DFT results

Formula  Space group  System  Method  Remark  Calculated electronic band gap [eV]  experimental value
CdO3Zn2  Cm  ε = +2.25% along [100], all other strain components zero  LDA  doubtful: the gap is so narrow that the bands may be crossed or inverted  0.12  -
Se5TaTe3W3  Pm  uniaxial [100] strain of +1.5%  LDA  -  0.00  -
Au3Ba2O8Sb3  R32  at 2.5 gigapascals  PBE+rVV10L  -  0.00  -
hcp Co  P63/mmc  -  AM05  -  0.00  band gap 0 eV (a metal, no gap)
MgCd7O8  P3m1  -  PBEsol  -  0.00  -
B2InN2Sb  Cm  -  LDA  -  0.00  -
GeS2Se2Sn  Pm  -  PBE+D3(BJ)  -  0.28  -
tetragonal perovskite BaO3Ti  -  uniaxial [100] strain of +2%  PBEsol  -  1.83  unstrained BaO3Ti (P4mm): band gap 3.05 eV (approximate value)
2H-Te2W  -  -  WC  -  0.80  Te2W (1T' monolayer, Pmn21): band gap 0.06 eV (monolayer, film, ARPES)
RuSi  F-43m  -  r2SCAN  -  0.37  RuSi (P213): band gap 0.26 eV (electrical transport)
YbH2  Pnma  -1% uniaxial strain along [100]  PBE  -  0.25  -
SSeZn2  P-4m2  +2.4% biaxial strain parallel to (110)  GW (G0W0 from PBEsol)  -  2.17  -
Nb2O5  P2/m  -  GW (G0W0 from PBEsol)  -  2.87  band gap 3.1 eV (monoclinic, powder, diffuse reflectance spectroscopy)
W3MoS4Se4  Pm  +0.75% uniaxial strain along [010]  GFN1-xTB (tight binding)  -  1.29  -
In6N5P  P3m1  +0.8% biaxial strain in the (0001) plane  PBEsol  -  0.00  -
AlGaPt8Y2  Cmmm  -  PBE  -  0.00  -